Simulation summary

Ag4SnF10 (I4/m, no. 87)
functional: DFT (r2SCAN)
calculated band gap with SOC: 0.00 eV

CaMg2PtAl3Ge2 (Amm2, no. 38)
functional: DFT (r2SCAN)
calculated band gap with SOC: 0.00 eV

TiPt6In (P4/mmm, no. 123)
functional: DFT (r2SCAN)
calculated band gap with SOC: 0.00 eV

BaRuIrGe2 (I-4m2, no. 119)
functional: DFT (r2SCAN)
calculated band gap with SOC: 0.00 eV

OsOCl4 (I4/m, no. 87)
functional: r2SCAN+rVV10
calculated band gap with SOC: 0.00 eV

CsHgBr3 (Pm-3m)
functional: r2SCAN+rVV10
calculated band gap with SOC: 0.00 eV
experiment: CsHgBr3 (trigonal noncentrosymmetric, P32): band gap = 3.0 eV (powder, UV-vis diffuse reflectance)

Ba2C2I (P-1, no. 2)
functional: hybrid DFT (HSE06)
calculated band gap with SOC: 0.00 eV

MgWRh6 (P4/mmm, no. 123)
functional: DFT (r2SCAN)
calculated band gap with SOC: 0.00 eV

TaMo2Cr (P4mm, no. 99)
functional: DFT (r2SCAN)
calculated band gap with SOC: 0.00 eV

YMgPtCu (F-43m, no. 216)
functional: DFT (r2SCAN)
calculated band gap with SOC: 0.00 eV

Ba5Au2O2 (C2/m)
functional: hybrid DFT (HSE06)
calculated band gap with SOC: 0.00 eV

LaMgAu4Zn2 (R-3m, no. 166)
functional: DFT (r2SCAN)
calculated band gap with SOC: 0.00 eV

Ni3Pt2Al4 (C2/m)
functional: DFT (r2SCAN)
calculated band gap with SOC: 0.00 eV

FeIrAl2 (P4/mmm, no. 123)
functional: DFT (r2SCAN)
calculated band gap with SOC: 0.00 eV

HfV3Ga2N2 (P3m1, no. 156)
functional: DFT (r2SCAN)
calculated band gap with SOC: 0.00 eV

Nb2FeCoIr2Zn2 (P-4m2, no. 115)
functional: DFT (r2SCAN)
calculated band gap with SOC: 0.00 eV

Sr5Ga5Bi (P-6m2, no. 187)
functional: DFT (r2SCAN)
calculated band gap with SOC: 0.00 eV

CaPb2RuO6 (R-3, no. 148)
functional: DFT (r2SCAN)
calculated band gap with SOC: 0.00 eV

Hf3NiRu2GaAl2 (Amm2)
functional: DFT (r2SCAN)
calculated band gap with SOC: 0.00 eV

NiPt6In (P4/mmm)
functional: DFT (r2SCAN)
calculated band gap with SOC: 0.00 eV

Ag6IrCl12 (R-3)
functional: r2SCAN+rVV10
calculated band gap with SOC: 0.00 eV

Nb2PtBe2 (P4/mbm, no. 127)
functional: DFT (r2SCAN)
calculated band gap with SOC: 0.00 eV

Cu4AuGe (Imma, no. 74)
functional: DFT (r2SCAN)
calculated band gap with SOC: 0.00 eV

IrPdPt (C2/m, no. 12)
functional: DFT (r2SCAN)
calculated band gap with SOC: 0.00 eV

Sc3TaN4 (Cmmm, no. 65)
functional: hybrid DFT (HSE06)
calculated band gap with SOC: 0.00 eV

Y2Bi2O (C2/m, no. 12)
functional: hybrid DFT (HSE06)
calculated band gap with SOC: 0.00 eV

Ti4FeIr5 (P4/mmm, no. 123)
functional: DFT (r2SCAN)
calculated band gap with SOC: 0.00 eV

CaAu4Zn2Al (R-3m, no. 166)
functional: DFT (r2SCAN)
calculated band gap with SOC: 0.00 eV

TaFeRuPt (Pmmm)
functional: DFT (r2SCAN)
calculated band gap with SOC: 0.00 eV

Li2Sb (P-62c, no. 190)
functional: DFT (r2SCAN)
calculated band gap with SOC: 0.00 eV

Na3Cr2USe6 (C2/m)
functional: DFT (r2SCAN)
calculated band gap with SOC: 0.00 eV

Rh9Ir2Zn (P4/mmm, no. 123)
functional: DFT (r2SCAN)
calculated band gap with SOC: 0.00 eV